We ran LDA on AlPS4 (space group I-4) and found that its volume is 20.9 Å³/atom. Experimentally, AlPS4 (P222) has a volume of 23.99 Å³/atom (diffraction).